Computed values

1. Al2 Fe1 Mn1 (P4/mmm), (100)-plane biaxial strain: +1%: r2SCAN meta-GGA softest optical mode frequency at q = 0 (negative if unstable) 161.2 1/cm
2. Ca1 Co2 Si2 (I4/mmm), uniaxial [110] strain of +3%, laterally clamped: HSE06 hybrid DFT (remark: without LO-TO splitting) maximum zone-center phonon frequency (no LO-TO splitting) 390 1/cm
3. Lu3 O12 W1 Y3 (R3): DFT (PBEsol) average ε$_{∞}$ 4.716, n$_{avg}$ (long-wavelength limit, mean over directions) 2.172, n$_{e}$ − n$_{o}$ -0.053
4. Co4SbAs3S4 (P1): DFT (PBEsol) hole eff. mass (directional harmonic avg.) 0.561 m_0, G$_{H}$ 110.1 GPa, E$_{Hill}$ 266.3 GPa, highest Gamma-point phonon wavenumber of the calculated cell 400.6 1/cm, enthalpy of mixing ΔH$_{mix}$ from the Pca21 end members CoAsS and CoSbS 19.20 meV per atom, Poisson's ratio (Voigt–Reuss–Hill average) 0.209
5. As1 Cl1 Se1 (P2$_{1}$/m): TASK hole eff. mass (directional harmonic avg.) 1.203 m_0
6. CuTaO3 (C2/m): r2SCAN+D3(BJ) E$_{form}$ -2.25 eV/atom
7. C2 Si1 Ti1 (P$\bar{4}$m2), under uniaxial strain of +2.4% in the [100] direction: DFT (PBEsol) (remark: without LO-TO splitting) maximum zone-center phonon frequency (no LO-TO splitting) 746 1/cm
8. Ge2 N2 O1 (Cmc2$_{1}$): HSE06 hybrid DFT mean atomic volume 13.9 Å³/atom [experimental value: volume = 13.68 Å³/atom (diffraction)]